r²SCAN gives a La2Sb(110) slab [Pnma] (film thickness 8.1 Å) a γ_surf of 0.8 J m-2.
HSE06 predicts that a MgLa2O4(110) slab [Cmce] (film thickness 12.5 Å) has a calculated minimum vertical band gap of 4.440 eV.
PBEsol predicts that Sc4Nb6Ge5As [P1] (pair in the middle configuration) has an average DOS within approximately ±0.4 eV of the Fermi level of 0.544 states/eV per atom and a defect–defect interaction energy (negative if attractive) of -0.029 eV.
r²SCAN predicts that Zn substituting for Sn (site 4 of 4) in Pd3Au4AgSn8 [P-3m1] (1 in 24) has an average DOS within approximately ±0.4 eV of the Fermi level of 0.358 states/eV per atom.
PBEsol gives PbSnMgSe3 [C2] (remark: doubtful: the gap is so narrow that the bands may be inverted) an electron band mass of 0.18 m_0.
PET-OMat-S (machine-learned potential) predicts that Mg_Zn (9-fold site) in Y3Zn4Al7 [C2/m] (1 out of 12) has a substitution energy E_sub of 0.8 eV.
r²SCAN predicts that 6H-perovskite Ba3LaRu2O9 has a maximum spin magnetic moment on a single atom of 0.887 Bohr magnetons. In the lab, it shows an ordered moment of 1.4 μB (6-layer polytype, for Ru, 1.6 K, neutron powder diffraction).
r²SCAN gives YScAlIn3Te6 [C2] a volume per atom of 31 Å^3/atom.
PBEsol predicts that a neutral Co-on-Mn antisite in MnCo2Al4 [R-3m] (42-atom cell) has an average DOS within approximately ±0.4 eV of the Fermi level of 0.532 states/eV per atom, a spin polarization near the Fermi level of -0.54 %, a cell spin magnetic moment of 2.859 Bohr magnetons and a maximum spin magnetic moment on a single atom of 2.664 Bohr magnetons.
PBEsol gives LaAuZnAs2 [P3m1] a lowest q = 0 optical phonon frequency ν_opt (minus sign if imaginary) of 43.50 cm-1.
HISS gives a CaVGe3(10-10) slab [P6_3/mmc] (film thickness 15.9 Å) an E_vac − EF of 4.1 eV.
rVV10 predicts that Bi_Se (site 1 of 4) in W2CrSe4Te2 [P3m1] (1 out of 16) (remark: doubtful: the moment doesn't fit the electron count, so bands are partly filled on this k-mesh) has a cell spin magnetic moment of 0.640 Bohr magnetons and a maximum spin magnetic moment on a single atom of 1.687 Bohr magnetons.
r2SCAN+rVV10 gives LaPdNiSb2 [P4/nmm] an average DOS within approximately ±0.4 eV of the Fermi level of 0.409 states/eV per atom.
PBEsol predicts that a (100)-oriented film of YMnPdSi2 (thickness: approx. 8 Å) has an E_vac − EF of 4.2 eV.
LDA gives Pd_Te^{0} (site 1 of 5) in Zr2Pd3Te10 [P-1] (30-atom cell, μi = μi(pure element)) (remark: doubtful: it includes the strain energy of another functional's geometry) a defect formation enthalpy ΔHf of 1.4 eV.
r²SCAN predicts that Hf_Cu in chalcopyrite copper aluminum telluride (1 out of 10) has a lattice parameter a of 6.087 Å, a unit-cell parameter c of 12.11 Å, an average nearest-neighbor distance at the 4-coordinate dopant site of 2.798 Å and a change in average atomic volume of 2.348 %.
HSEsol gives VSnS4 [Imma] an average DOS within approximately ±0.4 eV of the Fermi level of 0.118 states/eV per atom, a spin polarization near the Fermi level of 57.32 % and a maximum spin magnetic moment on a single atom of 1.167 Bohr magnetons.
rMS-RPBEl predicts that a Hf2CoAu(010) slab [P2_1/m] (film thickness 8.3 Å) has an average DOS within approximately ±0.2 eV of the Fermi level of 0.769 states/eV per atom.
r²SCAN predicts that Ti_V in Rb2LiVS4 [Fddd] (1 out of 4) has a maximum spin magnetic moment on a single atom of 0.156 Bohr magnetons.
r²SCAN gives Ni3Sn4 [R-3m] a lattice parameter a of 4.101 Å and a unit-cell parameter c of 26.23 Å.
r²SCAN predicts that ordered Mg0.8Zn0.2S0.8Te0.1Se0.1 [Cm] has a formation energy from the elements of -1.4 eV per atom.
HSEsol gives AgZn4 [C2/m] a calculated bandgap of 0.0 eV.
HSE06 predicts that a La4HfAs5(100) slab [I4] (film thickness 14.1 Å) (remark: doubtful: it includes the strain energy of another functional's geometry) has a γ_surf of 0.9 J m-2.
PBEsol predicts that TiTaGe [I4/mmm] has an average DOS within approximately ±0.4 eV of the Fermi level of 0.608 states/eV per atom.